DFT results

wurtzite InN (space group P63mc), temperature: 300
functional: Boltzmann equation in PET-MAD, on a structure that the potential relaxed and DFT didn't
remark: without scattering by electrons
isotropic average of the lattice thermal conductivity κl at 300 K from MLP-based BTE calculations: 110.18 W m-1 K-1
lattice contribution to the thermal conductivity at 300 K, maximum over all directions (Boltzmann transport, machine-learnt potential): 123.67 W m-1 K-1
Boltzmann-transport lattice thermal conductivity κl along the poorest-conducting direction at 300 K from a machine-learned force field: 103.44 W m-1 K-1
ratio of κL along the most conductive direction to that along the least conductive at 300 K (Boltzmann transport, ML interatomic potential): 1.20
mean lattice contribution to the thermal conductivity at 300 K with all elements monoisotopic (Boltzmann equation, machine-learnt potential): 111.33 W m-1 K-1
a-axis lattice thermal conductivity at 300 K (BTE, machine-learned potential): 103.44 W m-1 K-1
experiment: thermal conductivity 120 W/(m K) (295 K), thermal conductivity 1.2 W/(cm K)

Be9S11 (space group C2), temperature: 300
functional: Boltzmann equation in PET-MAD, on a structure that the potential relaxed and DFT didn't
isotropic average of the lattice thermal conductivity κl at 300 K from MLP-based BTE calculations: 29.44 W m-1 K-1
lattice contribution to the thermal conductivity at 300 K, maximum over all directions (Boltzmann transport, machine-learnt potential): 34.95 W m-1 K-1
Boltzmann-transport lattice thermal conductivity κl along the poorest-conducting direction at 300 K from a machine-learned force field: 19.71 W m-1 K-1
ratio of κL along the most conductive direction to that along the least conductive at 300 K (Boltzmann transport, ML interatomic potential): 1.77
mean lattice contribution to the thermal conductivity at 300 K with all elements monoisotopic (Boltzmann equation, machine-learnt potential): 30.56 W m-1 K-1
avg. phonon linewidth/frequency (300 K, BTE, ML potential): 0.51 %

ThCoBi (space group F-43m), temperature: 300
functional: Boltzmann equation in PET-MAD, on a structure that the potential relaxed and DFT didn't
isotropic average of the lattice thermal conductivity κl at 300 K from MLP-based BTE calculations: 6.98 W m-1 K-1
lattice contribution to the thermal conductivity at 300 K, maximum over all directions (Boltzmann transport, machine-learnt potential): 6.98 W m-1 K-1
Boltzmann-transport lattice thermal conductivity κl along the poorest-conducting direction at 300 K from a machine-learned force field: 6.98 W m-1 K-1
ratio of κL along the most conductive direction to that along the least conductive at 300 K (Boltzmann transport, ML interatomic potential): 1.00
mean lattice contribution to the thermal conductivity at 300 K with all elements monoisotopic (Boltzmann equation, machine-learnt potential): 6.98 W m-1 K-1
avg. phonon linewidth/frequency (300 K, BTE, ML potential): 1.90 %

Cs2NaAl3Te6 (space group C2/c), temperature: 300
functional: Boltzmann equation in PET-MAD, on a structure that the potential relaxed and DFT didn't
isotropic average of the lattice thermal conductivity κl at 300 K from MLP-based BTE calculations: 0.40 W m-1 K-1
lattice contribution to the thermal conductivity at 300 K, maximum over all directions (Boltzmann transport, machine-learnt potential): 0.51 W m-1 K-1
Boltzmann-transport lattice thermal conductivity κl along the poorest-conducting direction at 300 K from a machine-learned force field: 0.29 W m-1 K-1
ratio of κL along the most conductive direction to that along the least conductive at 300 K (Boltzmann transport, ML interatomic potential): 1.79
mean lattice contribution to the thermal conductivity at 300 K with all elements monoisotopic (Boltzmann equation, machine-learnt potential): 0.41 W m-1 K-1
avg. phonon linewidth/frequency (300 K, BTE, ML potential): 2.70 %